First-principles data

BLYP+D3 gives delafossite AgInO2 (R-3m) a calculated Eg^dir of 1.054 eV. As measured, it has a smallest direct gap of 3.0 eV (3-layer polytype, powder, diffuse reflectance).
TM gives Pb4CaTe5 (R-3m) a calculated Eg^dir of 1.067 eV.
RS-DDH gives C4H8N10O8 (P-1) a calculated Eg^dir of 5.257 eV.
mTASK predicts that Pb2SnSTeSe (Cmcm) has a calculated Eg^dir of 1.046 eV.
WC predicts that In8Al2P8BiSb (Pm) (-2% biaxial strain in the (010) plane) (remark: doubtful: the gap is so narrow that the bands may be crossed or inverted) has a calculated Eg^dir of 0.040 eV.
CAM-B3LYP predicts that ZnGaSbS (R3m) has a calculated Eg^dir of 3.220 eV.
HSE06+D3 predicts that VNbO5 (P4/nmm) has a calculated Eg^dir of 2.990 eV and a median optical transition energy of 8.212 eV.
DFT-HSE06 predicts that LaAsO4 (I41/amd) (-3% equibiaxial strain in (001), other strain components zero) has a calculated Eg^dir of 6.420 eV and a direction-averaged in-plane stress σip (positive for tension) of -9.041 GPa.
r2SCANh gives ordered Hg0.125Mg0.875S0.75Se0.25 (P3m1) a calculated Eg^dir of 2.380 eV.
HSE06+D3 gives ordered Sc2Se1.5Te1.5 (R-3m) (under biaxial strain of +0.75% in the (0001) plane) a calculated Eg^dir of 2.006 eV, a strain energy per atom of 0.901 meV/atom and a direction-averaged in-plane stress σip (positive for tension) of 0.753 GPa.
DFT-HSE06 predicts that MgTiS3 (C2/c) (fixed MgSiS3 cell) has a calculated Eg^dir of 2.280 eV.
DFT-HSE06 gives Pb4SbBr5 (C2/m) (fixed Ba4SbBr5 cell) a calculated Eg^dir of 0.933 eV and a harmonic average of the effective mass of holes over crystal directions of 0.388 m_e.
DFT-HSE06 predicts that Cd2SnSSe2 (P-3m1) (remark: doubtful) has a calculated Eg^dir of 1.226 eV.
GW (G0W0 from HSE06) predicts that Tl6WO12 (R-3) has a calculated Eg^dir of 1.282 eV.
BEEF-vdW predicts that Na2CO3 (P63/mmc) (-1.5% biaxial strain in the (0001) plane, other dimensions held) has a calculated Eg^dir of 3.418 eV.
DFT-HSE06 predicts that Bi6O8S (R-3) (under 7.5 GPa pressure) has a calculated Eg^dir of 2.816 eV.
DFT-HSE06 predicts that monoclinic Y2O3 (under 20 GPa pressure) has a calculated Eg^dir of 6.097 eV and a median optical transition energy of 11.45 eV. In the lab, Y2O3 (cubic, Ia-3) at ambient pressure shows a band gap of 5.6 eV.
GW (G0W0 from PBEsol) predicts that K2TlNbO4 (I-42m) has a calculated Eg^dir of 5.113 eV.
DD-RSH-CAM gives C20H14N2S6 (P21/c) (at 4.5 GPa) a calculated Eg^dir of 1.707 eV.
DFT-r2SCAN gives AlGaO3 (C2/c) (on the lattice of ScGaO3) a calculated Eg^dir of 2.450 eV. When AlGaO3 (alloy, R-3c) is measured, the band gap is 6.45 eV (film, XPS energy-loss onset).
DFT-r2SCAN gives ordered Hf0.25Zr0.75O2 (P1) a calculated Eg^dir of 4.591 eV.
DFT-PBEsol gives ordered In0.4Ga0.6P (Imm2) (under biaxial strain of -0.8% in the (100) plane) a calculated Eg^dir of 1.175 eV. Experimentally, In0.4Ga0.6P (alloy, F-43m) has an optical gap of 1.85 eV (approximate, 3.5-4 nm film made by ion implantation on GaP(111), optical absorption).
GW (G0W0 from PBEsol) gives vacancy-ordered double perovskite Cs2TeCl6 (Fm-3m) a calculated Eg^dir of 4.446 eV.
r2SCANh gives Be2ZnS2Se (Cmc21) a calculated Eg^dir of 4.592 eV.